Calculated properties

Within r2SCAN+rVV10, trigonal SnOs2MnSc2 in P-3m1, #164 is found to have a formation energy from the elements of -0.30 eV/atom. Ga4BiSb3 in P-43m was studied in PET-OMAD-S (machine-learned potential), where its bulk modulus B equals 46 GPa. V2Au in C2/m (-2.4% uniaxial strain along [001], other dimensions held) was studied in optB86b-vdW, where its DOS within ~0.2 eV of E_F equals 1.005 states/eV per atom. Cu2Al in P4/nmm was studied in r²SCAN, where its atomic volume equals 13.3 A^3/atom. hexagonal AlNbTi in P6_3/mmc, #194 (+3.6% shear strain between [11-20] and [1-100]) was studied in MACE-MPA-0 (machine-learned potential), where its lowest ω_opt(Γ) (< 0 if imaginary) equals 88.70 cm^-1. rhombohedral Al in R-3m, #166 was studied in r²SCAN, where its lowest ω_opt(Γ) (< 0 if imaginary) equals 12.62 cm^-1. monoclinic Lu4N2Te2Se in C2/m, #12 was studied in r2SCAN+D3(BJ), where its reciprocal of the direction-averaged inverse hole effective mass equals 0.332 mₑ. Within GGA-PBEsol, AlMn2B2 MAB phase (+2% biaxial strain in the (001) plane) (remark: without LO-TO splitting) is found to have a maximum zone-center phonon frequency (no LO-TO splitting) of 873 cm^-1. rhombohedral MoRb3O3F3 in R3, #146 was studied in HSE06, where its calculated E_g equals 5.68 eV. tetragonal ordered Hf0.5Ti0.5Te2 in I-4m2, #119 was studied in r²SCAN, where its formation energy from the elements equals -0.68 eV/atom. Within GGA-PBEsol, rhombohedral ordered Cd0.5Zn1.5SnO4 in R-3m, #166 is found to have an atomic volume of 12.1 A^3/atom. Ti2GaN in R-3m was studied in PET-OMat-S (machine-learned potential), where its second-order elastic constant C44 equals 81.01 GPa, its VRH Poisson's ratio equals 0.253, its speed of sound (longitudinal, polycrystalline) equals 6.691 km s⁻¹, its transverse wave speed c_T in a polycrystalline solid equals 3.846 km s⁻¹ and its θ_D from elastic constants equals 538.1 K. Within HSE06, tetragonal ordered Hf0.5Zr0.5In0.5Al0.5 in P4mm, #99 (on the lattice of HfTiInAl) is found to have a calculated E_g of 0.00 eV. Within r²SCAN, hexagonal PdHfGe in P-6m2, #187 is found to have a length of lattice vector a of 4.352 Å, a c-axis lattice parameter of 3.072 Å, a mass per unit volume of 11.78 g/cm3 and an average nearest-neighbor distance of 2.657 Å. Cs2NaLiS2 in P-4m2 was studied in DD-PBE0, where its calculated minimum direct energy gap equals 4.369 eV. Within GGA-PBEsol, cubic Li3PTe4 in P-43m, #215 is found to have a second-order elastic constant C44 of 1.60 GPa, a VRH Poisson's ratio of 0.323, a speed of sound (longitudinal, polycrystalline) of 1.817 km s⁻¹, a transverse wave speed c_T in a polycrystalline solid of 0.930 km s⁻¹ and a θ_D from elastic constants of 92.09 K. orthorhombic SiO2 in Ibam, #72 was studied in r²SCAN (remark: without LO-TO splitting), where its maximum zone-center phonon frequency (no LO-TO splitting) equals 1230 cm^-1. When SiO2 (rutile (stishovite), P42/mnm) is measured, the highest zone-centre phonon is 967 cm⁻¹ (Raman scattering). Within HSE06, tetragonal Ga4Pt3Ca in P4/mmm, #123 is found to have a lowest ω_opt(Γ) (< 0 if imaginary) of 58.54 cm^-1. Within r²SCAN, triclinic MgCa3As2N6 in P1, #1 is found to have a CBM effective mass of 0.35 mₑ. orthorhombic InCr2B2 in Cmmm, #65 was studied in HSE06, where its transverse wave speed c_T in a polycrystalline solid equals 3.443 km s⁻¹ and its θ_D from elastic constants equals 523.4 K. cubic GaAs (+4.5% shear strain between [001] and [110]) was studied in HSE06, where its lowest ω_opt(Γ) (< 0 if imaginary) equals 260.5 cm^-1. Within GGA-PBEsol, rhombohedral Al5W in R32, #155 is found to have a lowest ω_opt(Γ) (< 0 if imaginary) of 153.8 cm^-1. rhombohedral AlGa6P3Sb4 in R3m, #160 was studied in GGA-PBEsol, where its bulk modulus B equals 61 GPa. Within GGA-PBEsol, SrZrSO6 in P312 (+1.2% shear strain between [11-20] and [0001]) is found to have a lowest ω_opt(Γ) (< 0 if imaginary) of 42.69 cm^-1, a mean electronic dielectric constant ε_∞ of 3.764 and a zero-frequency electronic refractive index (directional average) of 1.940.